First-principles data

When Pd substituting for S (site 8 of 8) in AsS2 (P21) (1 in 16) is calculated with HSE, the calculated maximum bandgap in the neighbourhood of the Fermi energy is 1.657 eV and the calculated electronic gap between occupied and empty levels is 1.657 eV.

We ran RS-DDH on a substitutional phosphorus impurity at the oxygen site (P_O) (site 4 of 4) in K2 O6 Si2 Zn1 (C2221) (site fraction 1/24) (remark: doubtful) and found that its calculated maximum bandgap in the neighbourhood of the Fermi energy is 3.894 eV.

We ran r2SCAN+D3(BJ) on a substitutional cadmium impurity at the gallium site (Cd_Ga) (next to 1 Au and 4 Te) in gold gallium telluride (AuGaTe2) (P1) (site fraction 1/8) and found that its calculated maximum bandgap in the neighbourhood of the Fermi energy is 0.530 eV and its calculated electronic gap between occupied and empty levels is 0.000 eV.

We ran r2SCAN+D3(BJ) on Al1 In5 P4 Sb2 (Pmm2) and found that its calculated maximum bandgap in the neighbourhood of the Fermi energy is 0.508 eV and its calculated electronic gap between occupied and empty levels is 0.508 eV.

When a substitutional manganese impurity at the tin site (Mn_Sn) in strontium tin oxide (Sr2SnO4) (P42/ncm) (site fraction 1/4) is calculated with HSE, the calculated maximum bandgap in the neighbourhood of the Fermi energy is 2.987 eV, the calculated electronic gap between occupied and empty levels is 2.987 eV, the total spin moment per cell is 3 μ_B and the maximum local spin moment is 2.763 μ_B. In the lab, undoped Sr2SnO4 (Cmce) shows an optical gap of 4.6 eV (roughly, at an unstated temperature, by optical absorption).

We ran r²SCAN on a substitutional fluorine impurity at the nitrogen site (F_N) (site 1 of 2) in orthorhombic ZnGeN2 (Pna21) (site fraction 1/16) and found that its calculated maximum bandgap in the neighbourhood of the Fermi energy is 2.351 eV and its calculated electronic gap between occupied and empty levels is 2.351 eV. When undoped ZnGeN2 (Pna21) is measured, the band gap is 3.2 eV (powder, diffuse reflectance at room temperature).

We ran r²SCAN on B substituting for Ge in alpha-PbO2-type GeO2 (Pbcn) (1 in 8) and found that its calculated maximum bandgap in the neighbourhood of the Fermi energy is 2.042 eV and its calculated electronic gap between occupied and empty levels is 0.597 eV. In the lab, undoped GeO2 (rutile, P42/mnm) shows a band gap of 4.68 eV (10 K, optical absorption).

We ran GGA-PBEsol on a substitutional niobium impurity at the tantalum site (Nb_Ta) in barium lanthanum tantalum oxide (Ba2LaTaO6) (R-3) (25% Nb doping) and found that its calculated maximum bandgap in the neighbourhood of the Fermi energy is 3.412 eV and its calculated electronic gap between occupied and empty levels is 3.412 eV.

We ran r2SCAN+D3(BJ) on a neutral niobium-site vacancy (V_Nb) in aluminum niobium oxide (AlNbO4) (C2/c) (simulation box of 24 atoms) and found that its calculated maximum bandgap in the neighbourhood of the Fermi energy is 1.376 eV and its calculated electronic gap between occupied and empty levels is 0.303 eV.

We ran AM05 on gallium aluminum arsenide (GaAl3As4) (I-42m) and found that its calculated maximum bandgap in the neighbourhood of the Fermi energy is 1.425 eV and its calculated electronic gap between occupied and empty levels is 1.425 eV. As measured, Ga0.25Al0.75As (alloy, F-43m) has a band gap of 2.0 eV (300 K, indirect, Schottky barrier photoresponse).

When As substituting for Sn in SrSnO3 (Imma) (1 in 6) is calculated with HSE, the calculated maximum bandgap in the neighbourhood of the Fermi energy is 2.186 eV and the calculated electronic gap between occupied and empty levels is 0.000 eV. Experimentally, undoped SrSnO3 (Pnma) has a band gap of 4.1 eV.

We ran mTASK on neutral yttrium on the potassium site (Y_K) (site 2 of 2) in potassium yttrium bismuth sulfide (K2YBiS4) (P2/m) (simulation box of 32 atoms) (remark: doubtful: the moment doesn't fit the electron count, so bands are partly filled on this k-mesh) and found that its calculated maximum bandgap in the neighbourhood of the Fermi energy is 2.708 eV and its calculated electronic gap between occupied and empty levels is 0.000 eV.

We ran B3LYP on a substitutional antimony impurity at the arsenic site (Sb_As) in Al4 As1 P3 (P3m1) (site fraction 1/4) and found that its calculated maximum bandgap in the neighbourhood of the Fermi energy is 2.493 eV and its calculated electronic gap between occupied and empty levels is 2.493 eV.

When a substitutional arsenic impurity at the oxygen site (As_O) (site 1 of 7) in Cr1 Li1 O7 P2 (P21) (site fraction 1/28) is calculated with HSE, the calculated maximum bandgap in the neighbourhood of the Fermi energy is 2.554 eV, the calculated electronic gap between occupied and empty levels is 2.554 eV, the total spin moment per cell is 11 μ_B and the maximum local spin moment is 3.012 μ_B.

We ran EV93 on Al5 As7 In3 P1 (Pm) and found that its calculated maximum bandgap in the neighbourhood of the Fermi energy is 1.584 eV and its calculated electronic gap between occupied and empty levels is 1.584 eV.

When Si substituting for Se (site 2 of 2) in γ-GaSe (R3m) (1 in 14) is calculated with HSE06+D3(BJ) (remark: doubtful), the calculated maximum bandgap in the neighbourhood of the Fermi energy is 0.625 eV. As measured, undoped GaSe (R3m) has a band gap of 2.0 eV.

We ran GGA-PBEsol on a substitutional mercury impurity at the aluminum site (Hg_Al) (site 1 of 2) in indium aluminum phosphide (InAl3P4) (P-4m2) (site fraction 1/12) and found that its calculated maximum bandgap in the neighbourhood of the Fermi energy is 1.304 eV and its calculated electronic gap between occupied and empty levels is 0.000 eV.

When a neutral Ca interstitial in K2CaSn2S4 (C2/m) (27-atom cell) is calculated with SCAN0, the calculated maximum bandgap in the neighbourhood of the Fermi energy is 2.593 eV and the calculated electronic gap between occupied and empty levels is 2.593 eV.

We ran LDA on a substitutional rhenium impurity at the molybdenum site (Re_Mo) in Mo1 S3 Se1 W1 (P-1) (site fraction 1/4) and found that its calculated maximum bandgap in the neighbourhood of the Fermi energy is 0.390 eV and its calculated electronic gap between occupied and empty levels is 0.000 eV.

When 4H-SnS2 is calculated with DD-r2SCANH, the calculated maximum bandgap in the neighbourhood of the Fermi energy is 2.443 eV and the calculated electronic gap between occupied and empty levels is 2.443 eV. In the lab, it shows a band gap of 2.22 eV (4-layer polytype, optical absorption).

We ran HSE on a neutral N vacancy (3-fold site) in NaHCN2 (Pbcm) (40-atom cell) and found that its calculated maximum bandgap in the neighbourhood of the Fermi energy is 2.600 eV, its calculated electronic gap between occupied and empty levels is 2.600 eV, its total spin moment per cell is 1 μ_B and its maximum local spin moment is 0.197 μ_B.

We ran optB88-vdW on a substitutional rhenium impurity at the germanium site (Re_Ge) in thortveitite-type Sc2Ge2O7 (site fraction 1/6) and found that its calculated maximum bandgap in the neighbourhood of the Fermi energy is 2.919 eV and its calculated electronic gap between occupied and empty levels is 0.462 eV.

We ran r²SCAN on a substitutional calcium impurity at the titanium site (Ca_Ti) in rutile TiO2 (site fraction 1/16) (remark: doubtful: the moment doesn't fit the electron count, so bands are partly filled on this k-mesh) and found that its calculated maximum bandgap in the neighbourhood of the Fermi energy is 2.109 eV and its calculated electronic gap between occupied and empty levels is 0.000 eV. When undoped TiO2 (rutile, P42/mnm) is measured, the band gap is 3.0 eV (direct).

We ran GGA-PBEsol on a substitutional manganese impurity at the copper site (Mn_Cu) (site 2 of 2) in Cu3 Ga3 Se8 Si1 (P-4) (site fraction 1/6) and found that its calculated maximum bandgap in the neighbourhood of the Fermi energy is 0.578 eV and its calculated electronic gap between occupied and empty levels is 0.000 eV.

When rubidium silver arsenide (Rb5AgAs2) (R-3m) is calculated with HSE, the calculated maximum bandgap in the neighbourhood of the Fermi energy is 1.080 eV and the calculated electronic gap between occupied and empty levels is 1.080 eV.

We ran optB88-vdW on a substitutional iodine impurity at the tellurium site (I_Te) (site 2 of 3) in Mo3 Se5 Te3 W1 (Pm) (site fraction 1/6) and found that its calculated maximum bandgap in the neighbourhood of the Fermi energy is 0.518 eV and its calculated electronic gap between occupied and empty levels is 0.000 eV.

We ran LC-ωPBE+SOC on a neutral Se vacancy in AgCuHgGeSe4 (I-4) (32-atom cell) and found that its calculated maximum bandgap in the neighbourhood of the Fermi energy is 4.932 eV and its calculated electronic gap between occupied and empty levels is 4.932 eV.

When a substitutional phosphorus impurity at the sulfur site (P_S) (site 1 of 2) in Ag2 Al2 S3 Se1 (C2) (site fraction 1/12) is calculated with HSE, the calculated maximum bandgap in the neighbourhood of the Fermi energy is 1.623 eV, the calculated electronic gap between occupied and empty levels is 0.851 eV, the total spin moment per cell is 1 μ_B and the maximum local spin moment is 0.258 μ_B.

When Mo3 S1 Se7 W1 (P3m1) is calculated with GW (G0W0@PBEsol), the calculated maximum bandgap in the neighbourhood of the Fermi energy is 1.071 eV and the calculated electronic gap between occupied and empty levels is 1.071 eV.

We ran HSE on neutral selenium on the tellurium site (Se_Te) (site 4 of 6) in Mo3 Se2 Te6 W1 (Cm) (simulation box of 24 atoms) and found that its calculated maximum bandgap in the neighbourhood of the Fermi energy is 0.868 eV and its calculated electronic gap between occupied and empty levels is 0.868 eV.

When Hf1 S6 Se2 Zr3 (Cm) is calculated with r2SCAN0, the calculated maximum bandgap in the neighbourhood of the Fermi energy is 2.038 eV and the calculated electronic gap between occupied and empty levels is 2.038 eV.

We ran TASK on a neutral Sn vacancy (next to 3 S and 3 Se) in Hf2Sn2S7Se (P3m1) (36-atom cell) and found that its calculated maximum bandgap in the neighbourhood of the Fermi energy is 1.007 eV and its calculated electronic gap between occupied and empty levels is 1.007 eV.